{"compound": "tantalum diboride", "space_group": "#141", "experiment": "TaB2 (AlB2-type hexagonal, P6/mmm): bulk modulus 336.3 GPa (powder, equation of state from high-pressure X-ray diffraction)", "method": "PBEsol", "K0 [GPa]": 321}
{"compound": "In2HgSeTe3", "space_group": "#1", "method": "PET-OMat-S (machine-learned potential)", "K0 [GPa]": 21}
{"compound": "Al2Ni3ZnHf2", "space_group": "#115", "method": "PET-OMat-S (machine-learned potential)", "K0 [GPa]": 146}
{"compound": "CdSiF6", "space_group": "#148", "method": "PBEsol", "K0 [GPa]": 24}